First-principles data

formula  symmetry  case  method  remark  work function Φ [eV]  measured
beta-Sn  I4_1/amd  (1 0 1) facet, thickness t = 11.3 Å  DFT-PBE  -  3.97  Sn (I41/amd): work function = 4.39 eV (approximate, photoelectric threshold)
Ru3Co  C2/m  (0 0 1) facet, thickness t = 9.1 Å  DFT-r2SCAN  doubtful  4.80  -
SrCo2P2  I4/mmm  (101) surface, 7.1 Å film  DFT-r2SCAN  -  4.22  -
VCrCl6  -  sheet  DFT-r2SCAN  -  6.25  -
alpha-WP2  -  (1 0 0) facet, thickness t = 14.8 Å  DFT-PBE  -  4.58  -
ordered Ta0.5Nb0.5C  P4/mmm  (1 1 0) facet, thickness t = 8.9 Å  DFT (LDA)  -  3.83  -
RuIr  R-3m  (11-20) surface, 9.5 Å film  DFT-PBEsol  -  4.89  -
AuPt  -  (110) film, about 8 Å thick, with Al for the outermost Au  DFT-PBEsol  -  4.97  -
B1 LuS  -  (1 1 0) facet, thickness t = 11.3 Å  WC  -  2.60  -
TaMnIrAl  F-43m  (1 1 0) facet, thickness t = 8.5 Å  DFT (LDA)  doubtful  4.88  -
BaSn  Cmcm  (100) surface, 8.1 Å film  DFT-PBEsol  -  3.16  -
alpha-NbPd3  -  (1 0 0) facet, thickness t = 5.9 Å  DFT-PBE  -  4.55  -
TiNiCu  I4mm  (1 1 0) facet, thickness t = 8.9 Å  DFT-PBEsol  -  4.58  -
TiW2  Fmmm  (1 0 0) facet, thickness t = 6.3 Å  DFT-PBEsol  -  3.92  -
CrNb2CN2  Imm2  (0 1 0) facet, thickness t = 4.3 Å  DFT-PBEsol  -  3.62  -
Nb2Cr2CN  P21/m  (010) surface, 6.1 Å film  r²SCAN+rVV10  doubtful: a missing or small moment may come from starting with too little spin, or none  3.85  -
SrLaPd4As4  C2/m  (010) surface, 4.3 Å film  DFT-PBEsol  -  4.09  -
ordered CoP0.5As0.5  Pmn2_1  (0 1 0) facet, thickness t = 15.6 Å  DFT-PBEsol  -  4.84  -
Hf3ZrCN  Amm2  (0 1 0) facet, thickness t = 7.5 Å  DFT-PBE  -  2.79  -
TiVO4  P-42_1m  (1 0 0) facet, thickness t = 9.1 Å  DFT-PBEsol  doubtful  5.58  -
TaW3  Fm-3m  (110) surface, 9.0 Å film  DFT-PBEsol  -  4.80  -
3R graphite (C)  -  two-dimensional structure, layer count 2  DFT-r2SCAN  doubtful  4.34  C (graphene monolayer, P63/mmc): work function = 4.4 eV (monolayer, UPS)
TiW  Cmmm  (1 0 0) facet, thickness t = 6.3 Å  DFT-r2SCAN  -  3.82  -
1T-TiSe2  -  two-dimensional structure, layer count 3  DFT (LDA)  -  5.49  -
PtCu2Al2  C2/m  (0 0 1) facet, thickness t = 13.4 Å  DFT-r2SCAN  -  3.76  -
rock-salt HfC  Fm-3m  (1 1 0) facet, thickness t = 6.6 Å  DFT-PBE  -  3.31  HfC (Fm-3m): work function = 3.4 eV
PdSi  Pmmn  (001) surface, 20.0 Å film  LDA+SOC  -  4.40  -
RhCoPt2  C2/m  (0 1 0) facet, thickness t = 6.7 Å  DFT-PBEsol  -  4.92  -
B2 CoAl  Pm-3m  (1 1 0) facet, thickness t = 8.0 Å  DFT-PBEsol  -  4.95  -
marcasite-type RuSb2  Pnnm  (0 1 0) facet, thickness t = 10.0 Å  LAK  -  4.65  -
CuSnO2  P4mm  two-dimensional structure, layer count 2  PBE+D3(BJ)  -  5.12  -
γ-MoC  P-6m2  (11-20) surface, 7.3 Å film  DFT-PBE  -  4.23  MoC (phase not stated): work function = 3.8 eV